Simulation summary

* tungsten aluminum nitride (WAlN₂) (space group Cm, #8): GGA-PBE E_form -0.5 eV atom⁻¹
* pyrite-type PdSe₂, (111) facet, film 10.9 angstroms in thickness: r²SCAN WF 5.6 eV; vs observed: PdSe2 (puckered pentagonal layered, Pbca): work function 4.88 eV (film, 20 layers, Kelvin probe force microscopy)
* AgCuAl (space group P3m1), (11-20) surface, 7.0 Å film: GGA-PBEsol WF 4.3 eV
* A15 Nb₃Ir, neutral Ir antisite on the Nb site, in the niobium-rich limit, using a cell of 32 atoms: PET-OMAD-S (machine-learned potential) E_f 1.5 eV
* ordered Ga₀.₅Al₀.₅P (space group R3m, #160), neutral Al antisite on the Ga site (site 1 of 2), biaxial ε∥ = -2.4% in (0001) ({111} in cubic indices), 32 atoms/cell, μi from the pure elements: r²SCAN (remark: doubtful: it includes the strain energy of another functional's geometry) E_f -0.4 eV
* ordered Sn₀.₅Ge₀.₅Se (space group Pmc2₁, #26), free-standing 2D crystal, 2-layer stack: rSCAN (remark: doubtful) VBM depth below vacuum 5.1 eV
* w-BN (space group P63mc), neutral H interstitial, 36-atom cell: HSE06@PBE computed maximum gap around the Fermi energy 3.145 eV, computed energy of the lowest unoccupied state relative to the highest occupied state 2.572 eV, total spin magnetic moment of the cell 1 Bohr magnetons, largest single-site spin moment (m_max) 0.153 Bohr magnetons; vs observed: undoped BN (adamantine): band gap 6.5 eV (300 K)
* RbO₃Cl (space group R3m, #160), (112̄0) facet, film 12.1 angstroms in thickness: HSE06@PBE E_vac − E_CBM 0.8 eV